Compound & Symmetry & System & Theory & Remark & Result & measured \\
\hline
ilmenite cadmium metastannate & R$\bar{3}$, no. 148 & Cu dopant on a Sn site, 1 of 8 replaced & PBEsol+U & - & calculated largest spacing between adjacent energy levels near the Fermi level 0.922 eV; calculated energy gap between occupied and unoccupied states 0.000 eV & undoped CdSnO3 (ilmenite, R-3): band gap 3.07 eV \\
orthorhombic AuLaOS & Cmme, no. 67 & neutral vacancy on the O sublattice, 32-atom simulation cell & HSE03 & - & calculated largest spacing between adjacent energy levels near the Fermi level 0.560 eV; calculated energy gap between occupied and unoccupied states 0.000 eV; largest on-site spin moment 0.025 μ_B & - \\
orthorhombic BaMnF$_4$ (barium manganese tetrafluoride) & Cmc2$_1$, no. 36 & Fe dopant on a Mn site, 1 of 4 replaced & HSE06 hybrid DFT & not the ground state & calculated largest spacing between adjacent energy levels near the Fermi level 3.686 eV; calculated energy gap between occupied and unoccupied states 3.686 eV; net spin magnetic moment per cell 19 μ_B; largest on-site spin moment 4.424 μ_B & - \\
triclinic Cd$_5$S$_2$Se$_2$Te & P1, no. 1 & neutral Cu interstitial defect, 30-atom simulation cell & r2SCAN meta-GGA & - & calculated largest spacing between adjacent energy levels near the Fermi level 0.684 eV; calculated energy gap between occupied and unoccupied states 0.000 eV & - \\
Mg2SnSiN4 & I-42m & P substituting for N, 5% P & r2SCAN meta-GGA & doubtful: the cell isn't fully relaxed & calculated largest spacing between adjacent energy levels near the Fermi level 1.366 eV; calculated energy gap between occupied and unoccupied states 1.366 eV & - \\
In5Ga3TeSe7 & Pm & neutral Se-on-Ga antisite (site 3 of 3), 32-atom cell & HSE06+D3(BJ) & doubtful & calculated largest spacing between adjacent energy levels near the Fermi level 0.782 eV & - \\
rhombohedral Zn$_5$HgS$_4$Te$_2$ & R3, no. 146 & - & HSE06 hybrid DFT & - & calculated largest spacing between adjacent energy levels near the Fermi level 1.625 eV; calculated energy gap between occupied and unoccupied states 1.625 eV & - \\
monoclinic Pb$_2$SrCs$_2$Se$_4$ & C2/m, no. 12 & - & optB88-vdW & - & calculated largest spacing between adjacent energy levels near the Fermi level 1.147 eV; calculated energy gap between occupied and unoccupied states 1.147 eV & - \\
chalcopyrite copper thiogallate & - & - & DD-RSH-CAM & - & calculated largest spacing between adjacent energy levels near the Fermi level 2.603 eV; calculated energy gap between occupied and unoccupied states 2.603 eV & band gap 2.4 eV \\
M-type LuTaO4 & C2/c & - & HSE06 hybrid DFT & - & calculated largest spacing between adjacent energy levels near the Fermi level 5.704 eV; calculated energy gap between occupied and unoccupied states 5.704 eV & - \\
cubic In$_2$BaO$_4$ & Fd$\bar{3}$m, no. 227 & neutral O interstitial, 28-atom simulation cell & DFT (PBEsol) & - & calculated largest spacing between adjacent energy levels near the Fermi level 1.490 eV; calculated energy gap between occupied and unoccupied states 1.490 eV & undoped In2BaO4 (monoclinic, P21/c): band gap 2.8 eV (powder, diffuse reflectance) \\
tetragonal Al$_3$In$_3$Y$_2$N$_8$ & P$\bar{4}$, no. 81 & neutral vacancy on the Al sublattice (site 1 of 2), 32-atom simulation cell & HSE06 hybrid DFT & - & calculated largest spacing between adjacent energy levels near the Fermi level 0.399 eV; calculated energy gap between occupied and unoccupied states 0.399 eV; net spin magnetic moment per cell 3 μ_B; largest on-site spin moment 0.660 μ_B & - \\
rhombohedral GaS (gallium monosulfide) & R$\bar{3}$m, no. 166 & - & HISS & - & calculated largest spacing between adjacent energy levels near the Fermi level 2.719 eV; calculated energy gap between occupied and unoccupied states 2.719 eV & GaS (3-layer polytype, R-3m): band gap 2.55 eV (film, room-temperature photoluminescence) \\
orthorhombic Ga$_4$BaO$_7$ & Pmn2$_1$, no. 31 & Zn dopant on a Ga site (site 2 of 2), 1 of 16 replaced & evGW0@r²SCAN & - & calculated largest spacing between adjacent energy levels near the Fermi level 3.261 eV & - \\
cubic SrTiO3 & Pm-3m & Mn substituting for Ti, 1 in 8 & LDA+U & - & calculated largest spacing between adjacent energy levels near the Fermi level 1.260 eV; calculated energy gap between occupied and unoccupied states 1.260 eV & undoped SrTiO3 (Pm-3m): band gap 3.2 eV (powder, photoelectrochemical photocurrent spectrum) \\
zinc orthosilicate-V & Imma, no. 74 & Co dopant on a Zn site (site 2 of 3), 1 of 8 replaced & DFT-LDA & doubtful & calculated largest spacing between adjacent energy levels near the Fermi level 0.856 eV & undoped Zn2SiO4 (willemite, R-3): band gap 5.4 eV \\